Computed values

With r2SCAN+rVV10, we obtain for Rb2Ce2CdSe6 (rubidium cerium cadmium selenide) (space group C2/m, #12) an atomic volume of 32.9 A^3/atom. With r2SCAN+rVV10, we obtain for C15H9NO6 (space group P21/m, #11) an atomic volume of 10.3 A^3/atom. Calculations on intermetallic Ru4RhPt4 (space group I4/mmm, #139) with r2SCAN meta-GGA yield an atomic volume of 14.3 A^3/atom. Calculations on Fe3SnGe (iron tin germanide) (space group R-3m, #166) with r2SCAN meta-GGA yield an atomic volume of 15.3 A^3/atom. With r2SCAN+rVV10, we obtain for Tl3Bi2I9 (thallium bismuth iodide) (space group P21/c, #14) an atomic volume of 41.1 A^3/atom. With r2SCAN meta-GGA, we obtain for LaPd2In (space group Pmma) an atomic volume of 22.2 A^3/atom. As measured, LaPd2In (P63/mmc) has a volume of 21.84 Å³/atom (293 K, diffraction). Calculations on intermetallic YMgAg (space group P-62m, #189) with r2SCAN meta-GGA yield an atomic volume of 23.5 A^3/atom. In the lab, it shows a volume of 23.37 Å³/atom (diffraction). With r2SCAN meta-GGA, we obtain for Co5In6 (space group Immm) an atomic volume of 16.4 A^3/atom. Calculations on intermetallic BaAgAu (space group P-6m2, #187) with r2SCAN meta-GGA yield an atomic volume of 28.9 A^3/atom. Calculations on ZrNb4Mo (space group C2/m) with r2SCAN meta-GGA yield an atomic volume of 18.3 A^3/atom. Calculations on Pb3U2Se8 (space group C2/m) with r2SCAN+rVV10 yield an atomic volume of 31.1 A^3/atom. Calculations on CaSeO3 (space group P21/c, #14) with r2SCAN meta-GGA yield an atomic volume of 14.2 A^3/atom. With r2SCAN+U, we obtain for K2Cu(SeO3)2 (space group C2/m) an atomic volume of 15.1 A^3/atom. With r2SCAN+rVV10, we obtain for BaAuUTe3 (space group Cmcm) an atomic volume of 32.6 A^3/atom. Calculations on intermetallic ZrTaMo2 (space group Imm2, #44) with r2SCAN meta-GGA yield an atomic volume of 17.6 A^3/atom. With r2SCAN+rVV10, we obtain for Ba6Ag2AuI3 (space group C2/m) an atomic volume of 41.6 A^3/atom.